DFT results

AlNaS2 (space group R-3m, no. 166) | r2SCAN+D4 | lowest zone-center optical phonon frequency (negative if imaginary): -111.8 cm^-1 | mean clamped-ion dielectric constant: 4.865 | zero-frequency electronic refractive index (directional average): 2.206
Pt2Mo (space group Immm, no. 71), under uniaxial strain of -2% in the [010] direction | PET-OMAD-S (machine-learned potential) | lowest zone-center optical phonon frequency (negative if imaginary): 112.3 cm^-1
Pb2C (space group I-4m2, no. 119) | DFT-LDA | lowest zone-center optical phonon frequency (negative if imaginary): 24.82 cm^-1
Ni2IrRu3 (space group P3m1, no. 156) | PET-OMat-S (machine-learned potential) | lowest zone-center optical phonon frequency (negative if imaginary): 73.09 cm^-1
SrCuSbF (space group P4/nmm) | GGA-PBEsol | lowest zone-center optical phonon frequency (negative if imaginary): 68.49 cm^-1
3R-AlCuO2, +1.6% [11-20] uniaxial strain, lateral dimensions fixed | r²SCAN | lowest zone-center optical phonon frequency (negative if imaginary): 158.5 cm^-1 | mean clamped-ion dielectric constant: 5.203 | zero-frequency electronic refractive index (directional average): 2.281 [observed: unstrained AlCuO2 (R-3m): electronic permittivity = 3.6 (single crystal, along c, refractive index from interference fringes)]
Al2PtNb (space group P4/mmm, no. 123), under uniaxial strain of -1.5% in the [001] direction | r²SCAN | lowest zone-center optical phonon frequency (negative if imaginary): 102.6 cm^-1
KTlRb2H4 (space group Cmmm, no. 65) | BEEF-vdW | lowest zone-center optical phonon frequency (negative if imaginary): -136.3 cm^-1